Simulation summary

HfV6Rh (space group P4/nmm) / r2SCAN / formation enthalpy -0.2 eV atom⁻¹
Tl2RaGeTe4 (space group P-421c) / r2SCAN / net spin moment 0.0 μ_B/atom
V-Pd-Au compound V3PdAu2 (space group Pmmn, orthorhombic), (001) slab / r2SCAN / vacuum work function 4.5 eV
NiIrCl5 (space group Immm) / r2SCAN+U+rVV10 / mean atomic volume 27 Å³/atom
zirconium tantalum gallium silicide Zr3Ta2Ga2Si (space group Cmcm, orthorhombic) / r2SCAN / mean atomic volume 18 Å³/atom
Re3Se4Cl (space group P-1, triclinic), (001) slab / r2SCAN+rVV10 / γ_surf 0.2 J/m^2
silver ruthenium sulfide AgRuS3 (space group Pca21, orthorhombic) / r2SCAN+rVV10 / ρ 5.98 g cm⁻³ / decomposition energy (negative if stable) 161 meV/atom / cohesive energy (E_coh) 4.14 eV atom⁻¹ / electronic DOS g(E_F) 0.47 per eV per atom
SrCaTiO4 (space group P4/nmm) / r2SCAN+rVV10 / shear modulus 88 GPa / elastic modulus (E) 222 GPa
Sc-Ir-Zn-Ga compound ScIrZnGa (space group F-43m, cubic), (210) slab / r2SCAN / γ_surf 1.2 J/m^2
SrLaMnSbO6 (space group Pc, monoclinic), (011) slab / r2SCAN+U (remark: may be polar) / γ_surf 1.3 J/m^2
PtTiF4 (space group P21/m) / r2SCAN+U / mean atomic volume 15 Å³/atom
sodium osmium oxide NaOsO3 (space group Pnma, orthorhombic) / HSE06 / computed minimum direct band gap 1.75 eV; vs measured: band gap = 0.1 eV (extrapolated to 0 K, by optical conductivity)